Calculated properties

Formula	Space group	experiment	Functional	V/N [Å3/atom]
rhombohedral ordered Mg₀.₅Zn₀.₅O	R3m	-	MACE-MPA-0 (machine-learned potential)	12.3
monoclinic ordered Sn₀.₂₅Ge₀.₅Si₀.₂₅O₂	P2/m	-	GGA-PBEsol	9.7
orthorhombic CoPdNiSi₆	Imm2	-	GGA-PBEsol	13.6
zincblende boron monophosphide	F4̄3m	volume 11.77 Å³/atom (diffraction)	GGA-PBEsol	11.6
Ga2Te5	I4/m	-	SevenNet-l3i5 (machine-learned potential)	33.2
TiMoC	P3m1	-	GGA-PBEsol	12.3
hexagonal ZrTaN₂	P6̄m2	-	GGA-PBE	11.3
monoclinic ordered Sn₀.₁₂₅Ge₀.₁₂₅Si₀.₇₅C	Cm	-	GFN1-xTB (tight binding)	11.6